Simulation summary

hybrid DFT (HSE06) predicts that a neutral oxygen interstitial defect (O_i) in Ca3STe2 [No. 164] (cell size N_atoms = 24) has a calculated largest gap near EF of 1.824 eV and a calculated electronic gap between occupied and empty levels of 1.824 eV.

rMS-RPBEl predicts that cadmium-site gold (Au_Cd) (site 1 of 3) in MgCd3S4 [No. 156] (1/12 substitution) (remark: doubtful: the moment doesn't fit the electron count, so bands are partly filled on this k-mesh) has a calculated largest gap near EF of 1.245 eV and a calculated electronic gap between occupied and empty levels of 0.000 eV.

HISS+SOC gives sulfur-site selenium (Se_S) (5-fold site) in Na2PdS2 [No. 36] (1/20 substitution) a calculated largest gap near EF of 2.552 eV and a calculated electronic gap between occupied and empty levels of 2.552 eV.

hybrid DFT (HSE06) gives manganese-site chromium (Cr_Mn) in LiMnO4 [No. 63] (x_Cr = 16.7%) a calculated largest gap near EF of 2.098 eV, a calculated electronic gap between occupied and empty levels of 2.098 eV, a total spin magnetic moment of the cell of 1 μ_B and a maximum spin magnetic moment on a single atom of 0.538 μ_B.

HISS gives Mg5Zn3O8 [No. 10] a calculated largest gap near EF of 5.932 eV and a calculated electronic gap between occupied and empty levels of 5.932 eV.

DFT (r2SCAN) predicts that Ge3Si [No. 63] has a calculated largest gap near EF of 0.487 eV and a calculated electronic gap between occupied and empty levels of 0.487 eV.

hybrid DFT (HSE06) gives CsRbBrI [P4/mmm] a calculated largest gap near EF of 4.803 eV and a calculated electronic gap between occupied and empty levels of 4.803 eV.

M06-SX predicts that the neutral sulfur vacancy (V_S) (next to 3 Pt) in HfPtS2Se2 [No. 156] (cell size N_atoms = 24) has a calculated largest gap near EF of 0.332 eV and a calculated electronic gap between occupied and empty levels of 0.332 eV.

r2SCAN+rVV10 gives Se substituting for O in spinel GeCu2O4 [I41/amd] (1 in 16) a calculated largest gap near EF of 0.377 eV and a calculated electronic gap between occupied and empty levels of 0.377 eV.

LDA+SOC predicts that bismuth-site ruthenium (Ru_Bi) in mullite-type Bi2Al4O9 (1/4 substitution) (remark: doubtful) has a calculated largest gap near EF of 0.884 eV.

DFT (r2SCAN) predicts that ZnBi2MnO6 [No. 146] has a calculated largest gap near EF of 1.431 eV and a calculated electronic gap between occupied and empty levels of 1.431 eV.

hybrid DFT (HSE06) gives a neutral sodium-on-lithium antisite defect (Na_Li) in NaLiPo [No. 129] (cell size N_atoms = 24) a calculated largest gap near EF of 1.820 eV and a calculated electronic gap between occupied and empty levels of 1.820 eV.

DD-r2SCANH predicts that AgCd2GaTe4 [No. 121] has a calculated largest gap near EF of 1.522 eV and a calculated electronic gap between occupied and empty levels of 1.522 eV.

DFT (r2SCAN) predicts that calcium-site copper (Cu_Ca) in CaSn2Se3 [No. 12] (1/5 substitution) has a calculated largest gap near EF of 0.666 eV and a calculated electronic gap between occupied and empty levels of 0.000 eV.

hybrid DFT (HSE06) predicts that a neutral Hf vacancy (site 2 of 4) in HfSiC2 [P3m1] (48-atom cell) has a calculated largest gap near EF of 1.152 eV and a calculated electronic gap between occupied and empty levels of 0.024 eV.

DD-r2SCANH predicts that Sr5Se4Te [No. 87] has a calculated largest gap near EF of 3.653 eV and a calculated electronic gap between occupied and empty levels of 3.653 eV.

hybrid DFT (HSE06) gives a neutral P vacancy in Al3PAs2 [C2] (48-atom cell) a calculated largest gap near EF of 0.741 eV, a calculated electronic gap between occupied and empty levels of 0.515 eV, a total spin magnetic moment of the cell of 1 μ_B and a maximum spin magnetic moment on a single atom of 0.047 μ_B.

DD-PBE0 predicts that the neutral oxygen vacancy (V_O) (next to 3 Al and 1 Zn) in Zn2InAl3O8 [No. 166] (cell size N_atoms = 28) has a calculated largest gap near EF of 3.261 eV and a calculated electronic gap between occupied and empty levels of 3.261 eV.

M06-SX predicts that calcium-site yttrium (Y_Ca) in beta-CaB2H8 [No. 84] (1/4 substitution) has a calculated largest gap near EF of 5.285 eV, a calculated electronic gap between occupied and empty levels of 1.147 eV, a total spin magnetic moment of the cell of 1 μ_B and a maximum spin magnetic moment on a single atom of 0.560 μ_B.

hybrid DFT (HSE06) predicts that CuBiW2O8 [P1] has a calculated largest gap near EF of 2.285 eV and a calculated electronic gap between occupied and empty levels of 2.285 eV. In experiments on it, the band gap is 1.8 eV (powder, UV-visible absorption).

GW (G₀W₀@r2SCAN) predicts that lithium-site zinc (Zn_Li) in RbLiMoO4 [No. 9] (1/4 substitution) has a calculated largest gap near EF of 3.970 eV and a calculated electronic gap between occupied and empty levels of 2.207 eV.

revPBE0 gives bromine-site sulfur (S_Br) (2-fold site) in InCdBr3 [No. 62] (1/24 substitution) a calculated largest gap near EF of 2.055 eV, a calculated electronic gap between occupied and empty levels of 2.055 eV, a total spin magnetic moment of the cell of 1 μ_B and a maximum spin magnetic moment on a single atom of 0.372 μ_B.

hybrid DFT (HSE06) predicts that the neutral selenium vacancy (V_Se) in Fr2CdSe2 [No. 72] (cell size N_atoms = 30) has a calculated largest gap near EF of 1.600 eV and a calculated electronic gap between occupied and empty levels of 1.600 eV.

DFT (r2SCAN) gives aluminum-site tin (Sn_Al) (3-fold site) in YAl3C3 [No. 194] (1/18 substitution) a calculated largest gap near EF of 0.213 eV and a calculated electronic gap between occupied and empty levels of 0.000 eV.